Formula; Symmetry; System; Functional; Remark; Atomic volume [Å³ per atom]; measured
hcp elemental magnesium; P63/mmc; at 4 GPa; PET-OMAD-S (machine-learned potential); -; 20.4; Mg (P63/mmc) at ambient pressure: volume 23.79 Å³/atom (diffraction)
Na2LiY3S6; C2/m; -; DFT-LDA; -; 20.5; -
antifluorite Na2S; Fm-3m; -; vdW-DF; -; 24.4; volume 23.39 Å³/atom (diffraction)
γ-titanium monoaluminide; -; -1% uniaxial strain along [110]; r2SCAN meta-GGA; -; 16.0; -
LaIn2; P63/mmc; -; r2SCAN meta-GGA; doubtful; 28.3; -
rutile-type ruthenia; -; -; PET-OMAD-S (machine-learned potential); -; 10.3; volume 10.45 Å³/atom (diffraction)
CsCl-type MgPd; Pm-3m; -; RPBE; -; 16.7; volume 15.78 Å³/atom (diffraction)
zinc-blende gallium(III) antimonide; F-43m; at 1 GPa; DFT (PBEsol); -; 28.0; -